crystal	symmetry	case	functional	remark	result	measured
ordered K0.5Rb0.5GaF3	P1, #1	-	DFT (PBEsol)	-	average volume per atom 18.2 Å³/atom	-
Ta2ScLaO8	C2, #5	-	RS-DDH	-	computed smallest valence-to-conduction band gap at the same k-point 5.911 eV	-
BeKAs	P-6m2, #187	-	HSE06 hybrid DFT	-	computed smallest valence-to-conduction band gap at the same k-point 1.774 eV; reciprocal of the direction-averaged inverse hole effective mass 0.367 m₀; G_VRH 32.13 GPa; aggregate Young's modulus Y (VRH) 77.04 GPa; elastic tensor component C11 128.0 GPa; elastic tensor component C12 28.38 GPa	-
Ni2Nb2Y	I4/mmm, #139	-	MACE-MPA-0 (machine-learned potential)	-	heat of formation -0.16 eV per atom	-
ordered Cd0.2Zn0.8Se0.8Te0.2	Imm2, #44	at 2 gigapascals	DFT (PBEsol)	without LO-TO splitting	highest phonon wavenumber at q = 0 (without LO–TO splitting) 235 cm^-1	-
GaPOSe3	P1, #1	-	MACE-MPA-0 (machine-learned potential)	-	G_VRH 12.71 GPa; aggregate Young's modulus Y (VRH) 32.04 GPa; Γ-point frequency of the computational cell's topmost phonon branch 894.0 cm^-1; isotropic Poisson ratio (VRH) 0.260; polycrystalline longitudinal sound velocity 3.186 km/s; polycrystalline transverse sound velocity 1.814 km/s	-
ordered CdS0.25Te0.75	Amm2, #38	-	DFT (PBEsol)	-	heat of formation -0.42 eV per atom	-
Ir7Fe	Fm-3m, #225	at 5 gigapascals	r2SCAN meta-GGA	not the ground state	average volume per atom 13.9 Å³/atom	-
MnGa2Se4	I-4	-1.2% biaxial strain in the (001) plane	DFT (PBEsol)	-	average volume per atom 23.8 Å³/atom	unstrained MnGa2Se4 (I-4): volume 24.76 Å³/atom (diffraction)
In2YCsBr5Cl	P1, #1	-	HISS	-	reciprocal of the direction-averaged inverse hole effective mass 1.080 m₀; Γ-point frequency of the computational cell's topmost phonon branch 237.4 cm^-1; E_mix (ref. CsYIn2Cl6 and CsYIn2Br6, both R3) -1.253 meV/atom	-
WNb2	I4/mmm, #139	-	DFT (PBEsol)	-	computed band-gap energy 0.00 eV	-
Ir2Sc3YMg4	Amm2, #38	biaxially strained by -2.25% in the (010) plane, cell otherwise fixed	DFT (PBEsol)	without LO-TO splitting	highest phonon wavenumber at q = 0 (without LO–TO splitting) 283 cm^-1	-
ZnMoNbTi	P4mm, #99	-2% strain applied along the [001] axis	rVV10	-	average volume per atom 16.3 Å³/atom	-
TiSrF5	C2/c, #15	at 6 gigapascals	optPBE-vdW	-	average volume per atom 12.9 Å³/atom	-
NiNb5	Cmmm, #65	-	HSE06 hybrid DFT	-	average volume per atom 16.6 Å³/atom	NiNb5 (Fd-3m): volume 16.44 Å³/atom (diffraction)
AgMgF3	R-3, #148	-	r2SCAN meta-GGA	-	heat of formation -2.73 eV per atom	-
GaNaGeS4	I-4, #82	-	DFT (PBEsol)	-	elastic tensor component C33 27.35 GPa; elastic tensor component C44 14.43 GPa; isotropic Poisson ratio (VRH) 0.312; polycrystalline longitudinal sound velocity 3.648 km/s; polycrystalline transverse sound velocity 1.909 km/s; θD from elastic constants 220.9 K	-
Ge2N2O	Cmc2_1, #36	-2% strain applied along the [010] axis	r2SCAN meta-GGA	-	average volume per atom 13.6 Å³/atom	unstrained Ge2N2O (Cmc21): volume 13.68 Å³/atom (diffraction)
PdPt7	Fm-3m, #225	-	r2SCAN meta-GGA	-	DOS within ~0.2 eV of EF 1.766 states/eV per atom	-
SC16 gallium arsenide	Pa-3, #205	biaxially strained by +2.25% in the (111) plane, cell otherwise fixed	r2SCAN meta-GGA	doubtful: differences from other cells or methods may come from unequal k-meshes, smearings or other settings; without LO-TO splitting	highest phonon wavenumber at q = 0 (without LO–TO splitting) 249 cm^-1	unstrained GaAs (F-43m): highest zone-centre phonon 269.1 cm⁻¹ (polycrystal, 295 K, micro-Raman)
ordered MgSe0.5Te0.5	P4/mmm, #123	-	LAK	-	average volume per atom 24.1 Å³/atom	-
Sr3ZnIn2	P4/mmm	-	rev-vdW-DF2	-	DOS within ~0.2 eV of EF 0.638 states/eV per atom	-
HgPb4S5	R-3m, #166	-	HSE06 hybrid DFT	-	calculated density 7.806 g/cm3; mean nearest-neighbour (NN) spacing 2.922 Å; lattice parameter a 4.165 Å; c-axis length 50.54 Å; ⟨dNN⟩ (Hg site, 6-fold coordination) 2.812 Å	-
ReNa3O4	I-42m, #121	-	DFT-LDA	-	effective mass of electrons 2.54 m₀	-
Al3CuPt4	P4/mmm, #123	constrained to the Ni4CuAl3 lattice	r2SCAN meta-GGA	-	DOS within ~0.2 eV of EF 0.312 states/eV per atom	-
Cu2SiS2Se	Imm2	-	DFT (PBEsol)	without LO-TO splitting	highest phonon wavenumber at q = 0 (without LO–TO splitting) 532 cm^-1	-
Zn3K6O	C2/m, #12	-	MACE-MPA-0 (machine-learned potential)	-	heat of formation -0.25 eV per atom	-
ZnLa3O	Pm-3m	-	r2SCAN meta-GGA	-	heat of formation -1.35 eV per atom	-
Ir3CoLa4Ge4	I-42m, #121	-	HSE06 hybrid DFT	-	computed band-gap energy 0.00 eV	-
B3N2P	I-4m2, #119	-	HSE06 hybrid DFT	-	computed band-gap energy 2.29 eV	-
MoSnTe4	Cm, #8	-	rVV10	-	average volume per atom 30.2 Å³/atom	-
NiHfSi2	Pmn2_1, #31	-	DFT (PBEsol)	-	computed band-gap energy 0.00 eV	-